Calculated properties

rosiaite-type calcium metaantimonate was studied in PBEsol, where its theoretical least direct gap equals 3.21 eV.
Within HSE06, kilchoanite (tricalcium disilicate) is found to have a theoretical least direct gap of 6.48 eV.
Tb2TiO5 (space group Pnma) was studied in r2SCANh (remark: 4f levels left out), where its theoretical least direct gap equals 4.98 eV and its theoretical band gap with spin-orbit coupling equals 4.87 eV.
Within HSE06, Ag2MgSiSe4 (space group I-42m) is found to have a theoretical least direct gap of 1.83 eV.
Li2ZnF4 (space group Imma) was studied in HSE06, where its theoretical least direct gap equals 7.52 eV.
Experiment gives CaMoO4 (I41/a) a band gap of 4.76 eV (single crystal, optical absorption edge). Within HSE06, powellite (calcium molybdenum oxide) is found to have a theoretical least direct gap of 4.89 eV.
triclinic FeLaCaSbO6 (space group P1, triclinic) was studied in r2SCAN+U, where its theoretical least direct gap equals 2.21 eV.
Within HSE06, monoclinic YLiSiO4 (space group P21/c, monoclinic) is found to have a theoretical least direct gap of 6.99 eV, a density of 3.77 g/cm³ and an energy above competing phases of -8 meV/atom.
Within HSE06, Mg2CdZn2Se5 (space group Imm2) is found to have a theoretical least direct gap of 2.42 eV.
monoclinic SbAs3Se6 (space group P21/m, monoclinic) was studied in HSE06, where its theoretical least direct gap equals 1.08 eV and its theoretical band gap with spin-orbit coupling equals 0.92 eV.
Within HSE06, cubic ScAgRb2F6 (space group Fm-3m, cubic) is found to have a theoretical least direct gap of 5.48 eV.
tetragonal Zn2HgMgSe4 (space group I-42m, tetragonal) was studied in HSE06, where its theoretical least direct gap equals 1.98 eV.
rhombohedral Sr2SeS (space group R-3m, rhombohedral) was studied in HSE06, where its theoretical least direct gap equals 3.76 eV, its density equals 4.08 g/cm³ and its energy above competing phases equals 6 meV/atom.
LiSnI3 (space group Cmc21) was studied in HSE06, where its theoretical least direct gap equals 3.17 eV, its theoretical band gap with spin-orbit coupling equals 2.72 eV, its density equals 4.00 g/cm³ and its energy above competing phases equals 14 meV/atom.
monoclinic In2HgCu2S5 (space group C2, monoclinic) was studied in HSE06, where its theoretical least direct gap equals 0.88 eV and its theoretical band gap with spin-orbit coupling equals 0.87 eV.
Within HSE06, tetragonal In2GeSe (space group I-42d, tetragonal) is found to have a theoretical least direct gap of 0.48 eV.
Dy(OH)2Br (space group P21/m) was studied in r2SCANh (remark: 4f levels left out), where its theoretical least direct gap equals 5.15 eV and its theoretical band gap with spin-orbit coupling equals 5.01 eV.
Within HSE06, monoclinic zirconium triselenide (space group P21/m, monoclinic) is found to have a theoretical least direct gap of 1.39 eV.
Within r2SCAN+rVV10, TlAsO2 (space group Pca21) is found to have a theoretical least direct gap of 2.86 eV.
rhombohedral GaSiTe (space group R-3m, rhombohedral) was studied in HSE06, where its theoretical least direct gap equals 1.71 eV and its theoretical band gap with spin-orbit coupling equals 1.29 eV.
Within HSE06, monoclinic Zn2TeO5 (space group C2/c, monoclinic) is found to have a theoretical least direct gap of 3.36 eV, a theoretical band gap with spin-orbit coupling of 3.20 eV, a density of 6.26 g/cm³ and an energy above competing phases of 22 meV/atom.
hexagonal WTiZnBa3O9 (space group P63mc, hexagonal) was studied in r2SCANh, where its theoretical least direct gap equals 4.24 eV, its theoretical band gap with spin-orbit coupling equals 4.15 eV, its density equals 6.87 g/cm³ and its energy above competing phases equals 8 meV/atom.
trigonal Bi2Pb2Se5 (space group P-3m1, trigonal) was studied in HSE06, where its theoretical least direct gap equals 0.74 eV.
tetragonal Be2GeSiP4 (space group I-4, tetragonal) was studied in r2SCAN+rVV10, where its theoretical least direct gap equals 1.48 eV.